Simulation summary

When TiMn2 (P63/mmc) is measured, the formation enthalpy is -86.75 kJ/mol (298 K, drop calorimetry). When C14 TiMn2 is calculated with DFT-r2SCAN, the E_f is -0.13 eV per atom.
When K2Sn2Se3 in Pmmn is calculated with rev-vdW-DF2, the E_f is -0.74 eV per atom.
When triclinic MoGeSiP6 in P1 is calculated with r²SCAN+rVV10, the E_f is -0.19 eV per atom.
When cubic LiFe2Pt in F-43m is calculated with DFT-r2SCAN, the E_f is -0.15 eV per atom.
We ran DFT-r2SCAN on orthorhombic Fe2Co2B in Pmmn and found that its E_f is -0.22 eV per atom.
When monoclinic Mg2Ga2O3 in P21/m is calculated with DFT-r2SCAN, the E_f is -2.16 eV per atom.
We ran r²SCAN+rVV10 on trigonal AlSbSiO6 in P312 and found that its E_f is -2.54 eV per atom.
We ran DFT-r2SCAN on Y2MoO5 in I4/m and found that its E_f is -3.13 eV per atom.
We ran DFT-r2SCAN on tetragonal Y2AgCuO4 in P-4m2 and found that its E_f is -2.53 eV per atom.
When orthorhombic Mg2HfV2O6 in Pnma is calculated with r²SCAN+U, the E_f is -2.88 eV per atom.
When orthorhombic Ag3RuCl6 in Pna21 is calculated with r²SCAN+rVV10, the E_f is -0.71 eV per atom.
When triclinic BiCu(CO3)2 in P-1 is calculated with r²SCAN+rVV10, the E_f is -1.26 eV per atom.
When monoclinic Ti3MoN5 in C2/m is calculated with DFT-r2SCAN, the E_f is -1.47 eV per atom.
We ran r²SCAN+rVV10 on ZnSnSe2 in P21/m and found that its E_f is -0.63 eV per atom.
We ran r²SCAN+rVV10 on trigonal AgBi2Te4 in P3m1 and found that its E_f is -0.19 eV per atom.
We ran DFT-r2SCAN on orthorhombic CuFe5N4 in Cmc21 and found that its E_f is -0.04 eV per atom.
We ran DFT-r2SCAN on tetragonal YNbO4 in I41/a and found that its E_f is -3.46 eV per atom.
When orthorhombic Na4Li7Cu3SnTe9 in C2221 is calculated with HSEsol, the E_f is -0.80 eV per atom.
When GeReO4 in C2/m is calculated with DFT-r2SCAN, the E_f is -1.67 eV per atom.
When tetragonal Co2IrSb in I-4m2 is calculated with DFT-r2SCAN, the E_f is 0.13 eV per atom.
We ran r²SCAN+rVV10 on monoclinic Y2Co2Se5 in C2/m and found that its E_f is -1.21 eV per atom.
When hexagonal TiVN2 in P63/mmc is calculated with DFT-r2SCAN, the E_f is -1.52 eV per atom.
We ran DFT-r2SCAN on V2FeIr in P4/nmm and found that its E_f is -0.33 eV per atom.
When InRuO4 in Pbcn is calculated with DFT-r2SCAN, the E_f is -1.37 eV per atom.